Simulation summary

Compound & Space group & Method & Mean atomic volume [A^3/atom] & measured \\
\hline
Al$_2$LiSc$_2$ & P4/mbm & r2SCAN & 20.3 & - \\
YRh2PdGa4 & R-3m & PET-MAD-S 1.6 (machine-learned potential) & 16.4 & - \\
Nb$_2$Pb$_2$BaO$_8$ & R3m & TM & 16.5 & - \\
K$_4$Cs$_4$TeSe$_3$ & I4mm & r2SCAN & 42.1 & - \\
rock-salt cobalt monocarbide & - & PBEsol & 7.8 & - \\
YbCsS$_2$ & R$\bar{3}$m & PBEsol & 27.0 & - \\
cubic stannous telluride & - & LDA & 30.1 & volume = 31.55 Å³/atom (diffraction) \\
ZnCd$_2$MgTe$_4$ & Cm & MACE-MPA-0 (machine-learned potential) & 34.5 & - \\
Y$_3$PS$_2$ & C2/m & r2SCAN & 21.8 & - \\
Ga$_4$InAl$_3$P$_6$Sb$_2$ & Pm & PBEsol & 22.8 & - \\
AgClBr2 & C2/m & r2SCAN & 27.9 & - \\
TiIr & Cmcm & r2SCAN & 14.9 & TiIr (P4/mmm): volume = 14.74 Å³/atom (diffraction) \\
Ru$_2$WV$_3$ & Cmmm & r2SCAN & 13.7 & - \\
Hf7TiMo2Ir6 & C2 & PBEsol & 16.7 & - \\
hcp gold & P6$_3$/mmc & PET-OMat-S (machine-learned potential) & 18.0 & volume = 17.77 Å³/atom (diffraction) \\
IrSrO$_4$ & C2/c & PBEsol & 14.7 & - \\
Ga3AlN4 & R3m & PBEsol & 11.2 & - \\
SnSc$_5$Te$_5$ & C2/m & MACE-MPA-0 (machine-learned potential) & 27.7 & - \\
Co2Ni5Pd & Pm & MACE-MPA-0 (machine-learned potential) & 11.6 & - \\
BiGaNi$_2$Hf$_2$ & I$\bar{4}$2d & PET-OMat-S (machine-learned potential) & 18.6 & - \\
NiNb & P4/mmm & BEEF-vdW & 14.4 & - \\
yttrium selenide fluoride (YSeF) & P6$_3$/mmc & r2SCAN & 21.4 & YSeF (Pnma): volume = 21.28 Å³/atom (diffraction) \\
YLaN$_2$ & P4/mmm & r2SCAN & 16.8 & - \\
Cu$_2$SbPS$_6$ & Cm & BEEF-vdW & 24.9 & - \\
TiZr$_4$O$_5$ & C2/m & r2SCAN & 13.1 & - \\
ZnFeZr$_2$ & Cmmm & PBEsol & 16.7 & - \\
ZnPtRu$_2$Cu & C2/c & PET-OMAD-S (machine-learned potential) & 13.3 & - \\
Ga$_2$In$_2$Mg$_7$ & C2/m & PET-OMat-S (machine-learned potential) & 22.3 & - \\
Mg$_3$SSe$_2$ & Cc & r2SCAN & 24.9 & - \\
Ni$_3$Pt & R$\bar{3}$m & PBEsol & 11.7 & - \\
Sb$_2$SeS$_3$ & Cm & PET-OMat-S+D3(BJ) (machine-learned potential) & 23.6 & - \\
DyAgCu3Au & Cm & SevenNet-l3i5 (machine-learned potential) & 16.4 & - \\